First-principles data

- RhCu7 in P-6m2: DFT-LDA mean density of states in a window of roughly ±0.2 eV centred on E_F 0.406 states/eV per atom
- SnP2 in Pa-3: GGA-PBEsol mean density of states in a window of roughly ±0.4 eV centred on E_F 0.229 states/eV per atom, arithmetic mean of the Voigt and Reuss shear moduli 36.16 GPa, Young's modulus (Voigt–Reuss–Hill average) 93.55 GPa, c11 120.8 GPa, c12 52.97 GPa, c44 37.75 GPa
- Sr2TeI2 in R-3m: HSE06+D3 computed E_g^dir 4.169 eV, arithmetic mean of the Voigt and Reuss shear moduli 7.07 GPa, Young's modulus (Voigt–Reuss–Hill average) 17.91 GPa, c11 34.42 GPa, c12 8.93 GPa, c13 6.31 GPa
- Al4SiC4 in P6_3mc, -1% [0001] uniaxial strain: HSE mean atomic volume 11.1 Å³/atom [expt.: unstrained Al4SiC4 (P63mc): volume = 11.20 Å³/atom (298 K, diffraction)]
- LuBiO3 in R3c: r²SCAN c44 29.98 GPa, VRH Poisson's ratio 0.276, longitudinal wave speed c_L in a polycrystal 3.268 km s⁻¹, S-wave velocity of the polycrystalline material 1.818 km s⁻¹, Θ_D (elastic) 243.1 K
- SnF4 in C2/c: HSE06+D3 lowest optical phonon frequency at Γ (imaginary shown as negative) 122.2 cm^-1
- Pt2BiN3 in P21: DFT-LDA (remark: doubtful: it includes the strain energy of another functional's geometry) ΔE_f 0.35 eV atom⁻¹
- AsSe2 in C2: HSE06+D3 computed E_g^dir 2.164 eV
- Hf4ZrS6Se4 in P3m1: PET-OMat-S+D3(BJ) (machine-learned potential) ΔE_f -1.56 eV atom⁻¹
- Ga4Al2As3P3 in P3m1: GGA-PBEsol c13 37.92 GPa, c33 156.5 GPa, c44 40.48 GPa, VRH Poisson's ratio 0.253, Vickers hardness predicted by an empirical model 6.944 GPa, longitudinal wave speed c_L in a polycrystal 5.755 km s⁻¹
- TaAg5 in C2/m: GGA-PBEsol bulk modulus B 141 GPa
- indium monoselenide, 2D form: HSE06@PBE computed E_g 2.20 eV
- LaLuN2 in P4/mmm: GGA-PBEsol c44 97.96 GPa, VRH Poisson's ratio 0.235, longitudinal wave speed c_L in a polycrystal 5.526 km s⁻¹, S-wave velocity of the polycrystalline material 3.252 km s⁻¹, Θ_D (elastic) 427.9 K
- rutile GeO2 in P42/mnm, -0.5% uniaxial strain along [100]: PET-OMat-S (machine-learned potential) strain energy E_s 0.086 meV/atom, uniaxial stress (tension positive) -0.738 GPa
- Zr2Rh2GaAl in P-6m2: GGA-PBEsol mean atomic volume 16.2 Å³/atom
- TiAg6Al5 in Cmmm, lattice fixed to that of TiRu6Al5: r²SCAN avg. NN distance r_NN 2.551 angstrom, mean first-shell distance ⟨R⟩ for the Ag site 2.685 angstrom
- zinc antimonate in P-31m: GGA-PBEsol ΔE_f -1.47 eV atom⁻¹
- Hf4Ta4Ti7Mn in P-43m: GGA-PBEsol (remark: without LO-TO splitting) top zone-centre optical mode 236 cm^-1
- Ca2CoNi3 in C2/m, +2.4% [010] uniaxial strain: r²SCAN mean density of states in a window of roughly ±0.4 eV centred on E_F 0.732 states/eV per atom, maximum atom-resolved spin moment 1.805 μ_B, strain energy E_s 2.804 meV/atom, uniaxial stress (tension positive) 2.381 GPa
- PtGeNiSi3 in Pm: r²SCAN ΔE_f -0.15 eV atom⁻¹
- Sc2Fe4SiGeC2 in Amm2: DFT-LDA computed E_g 0.00 eV
- Na3LuCl6 in R3: HLE17 computed E_g 7.15 eV
- CrCoPt6 in P4mm: GGA-PBEsol mean atomic volume 14.2 Å³/atom
- cesium iodate in R3m, biaxially strained by -2.4% in the (0001) plane: HSE06@PBE computed E_g 3.92 eV [expt.: unstrained CsIO3 (R3m): band gap = 4.2 eV (powder)]
- Fe in Fm-3m, spins up-up-down-down: HSE computed E_g 0.00 eV [expt.: Fe (Im-3m): band gap = 0 eV (a metal, no gap)]
- Cd2Zn3Ga3 in R32, biaxially strained by +2% in the (0001) plane: GGA-PBEsol average of the two in-plane principal stresses (tension taken as positive) 0.413 GPa
- Ba3NbO5 in Immm: GGA-PBEsol computed E_g 0.00 eV
- Ca2CoZnO2S2 in P3m1: HSE net spin moment 0.38 μB/atom
- PtPd5As in P4/mmm: r²SCAN mean density of states in a window of roughly ±0.2 eV centred on E_F 0.605 states/eV per atom
- TaRhCoZn in F-43m: TM mean density of states in a window of roughly ±0.2 eV centred on E_F 0.402 states/eV per atom, average electron speed at the Fermi level 3.010 10⁵ m/s, spin polarisation in the vicinity of the Fermi level 91.69 %, maximum atom-resolved spin moment 0.954 μ_B
- CaAgTeF in P4/nmm, +0.5% [001] uniaxial strain: HSE computed E_g 2.14 eV
- In8NAs7 in R3, +4.5% shear strain between [1-100] and [0001]: optPBE-vdW computed E_g 0.00 eV